Computed values

Within optB88-vdW, BAl3P3As (Pm) (remark: without LO-TO splitting) is found to have a highest-frequency Γ mode without LO–TO splitting of 594 1/cm. hexagonal MoSe4V (P-6m2) was studied in rVV10, where its net magnetic moment μ equals 0.16 μ_B/atom. wurtzite BeO (P63mc) was studied in PET-MAD-S 1.6 (machine-learned potential), where its volume equals 6.8 Å³ per atom. In the lab, it shows a volume of 6.90 Å³/atom (diffraction). Mo6AlGe (Pm-3) was studied in r²SCAN+SOC, where its average DOS within approximately ±0.2 eV of the Fermi level equals 0.461 states/eV per atom. Within HSE12s+SOC, monoclinic Al5Ir3 (P2/m) (cell parameters taken from Ag3Al5) is found to have a calculated bandgap energy of 0.00 eV. β-Sn was studied in r²SCAN, where its ρ(300 K) equals 10.9 μΩ-cm. As measured, it has a resistivity of 11.5 μΩ cm (body-centred tetragonal, 298 K). Within HSE, GeSe (Pnma) (on the lattice of SnSe) is found to have a calculated bandgap energy of 1.67 eV. In experiments on unstrained GeSe (orthorhombic), the band gap is 1.2 eV (approximate value). orthorhombic AlAs3Ga2 (C222) was studied in HSE, where its calculated bandgap energy equals 1.78 eV. tetragonal LaMg6Sc (P4/mmm) was studied in HSE, where its average DOS within approximately ±0.2 eV of the Fermi level equals 0.434 states/eV per atom. Within HSE, FeCo5Te6 (R-3) is found to have a calculated bandgap energy of 0.00 eV. monoclinic S5Sn2 (C2/m) was studied in r²SCAN+SOC (remark: doubtful: it includes the strain energy of another functional's geometry), where its formation energy equals -0.04 eV atom⁻¹. cubic ordered GaSb0.75P0.25 (P-43m) (-4.5% strain applied along the [111] axis) was studied in DFT-LDA, where its lowest Γ-point phonon frequency excluding acoustic modes (imaginary reported as negative) equals 53.45 1/cm.